Computed values

compound & space group & system & experimental value & functional & remark & result \\
\hline
AgCuAl2Te4 & I-4 & - & - & HSE06 hybrid DFT & - & computed E$_{g}$ 2.13 eV \\
orthorhombic K$_{2}$GeAs$_{2}$ & Ibam & - & - & r2SCAN+rVV10 & - & compression modulus 24 GPa \\
tetragonal Pr$_{2}$Zn & I4/mmm & - & - & r2SCAN meta-GGA & - & calculated density 6.58 g/cm3; energy relative to competing phases -4 meV atom⁻¹; DOS(E$_{F}$) 0.65 per eV per atom \\
monoclinic Mg$_{2}$SnGeN$_{4}$(100) surface & Pc & - & - & r2SCAN+rVV10 & - & E$_{surf}$ 1.98 J/m² \\
monoclinic SrCaCrNbO$_{6}$(11$\bar{3}$) surface & Pc & - & - & r2SCAN meta-GGA & - & E$_{surf}$ 1.48 J/m² \\
monoclinic ScGa$_{3}$N$_{4}$ & Cm & - & - & HSE06 hybrid DFT & - & computed smallest direct gap 3.44 eV; computed E$_{g}$ (with SOC) 3.39 eV \\
monoclinic LiLa$_{2}$MoO$_{6}$ & P2$_{1}$/c & - & - & r2SCAN+U & - & rigidity modulus 52 GPa; Young modulus 133 GPa \\
wurtzite ZnSe & P6$_{3}$mc & - & volume 22.39 Å³/atom (diffraction) & r2SCAN+rVV10 & - & atomic volume 22.4 Å³/atom \\
monoclinic Cu$_{4}$Al$_{7}$SbO$_{16}$ & P2/m & - & - & r2SCAN+U & - & enthalpy of formation -2.44 eV atom⁻¹ \\
tetragonal Zn$_{2}$GaPN$_{4}$ & I$\bar{4}$ & Fe substituting for Ga & - & the study of a defect (r2SCAN, against HSE06's band edges) & - & mid-gap defect formation energy in the most favourable chemical-potential limit 1.28 eV; defect formation energy at mid-gap on the lowest-energy site under the most favorable growth conditions 1.28 eV \\
NiAs-type PtSb(11$\bar{2}$0) surface & P6$_{3}$/mmc & - & - & r2SCAN meta-GGA & on (11−20), next to Pt & kinetic barrier to dissociative adsorption of H$_{2}$S gas with the r2SCAN meta-GGA 0.24 eV; H$_{2}$S dissociation barrier relative to the adsorbed molecule at the r2SCAN level 0.51 eV; r2SCAN transition-state energy for H$_{2}$S dissociation 0.237 eV; r²SCAN co-adsorption energy of adjacent H$_{2}$S fragments -0.61 eV \\
orthorhombic MgZr$_{2}$O$_{5}$ & Cmcm & - & - & r2SCAN, at 300 K with vibrations & - & r2SCAN volume at 300 K including vibrational effects 13.61 Å³/atom \\
nordenskiöldine (CaSn(BO$_{3}$)$_{2}$) & - & - & - & r2SCAN for the defects, against the other code's G0W0 band edges & - & Fermi-level limit for hole doping measured upward from the one-shot GW valence band top 2.13 eV; n-type dopability limit E$_{C}$ − E$_{F}$ (E$_{C}$ from one-shot GW) 1.13 eV \\
Al8BiAs7 & F-43m & - & - & r2SCAN+rVV10 & - & computed E$_{g}$ 1.00 eV \\
monoclinic La$_{2}$FeO$_{5}$(10$\bar{2}$) surface & P2$_{1}$/c & - & - & r2SCAN meta-GGA & - & ΔE$_{ads}$ of OH 0.74 eV \\
Ag3SnTe3 & P21/c & - & - & HSE06 hybrid DFT & - & computed smallest direct gap 0.77 eV; computed E$_{g}$ (with SOC) 0.55 eV \\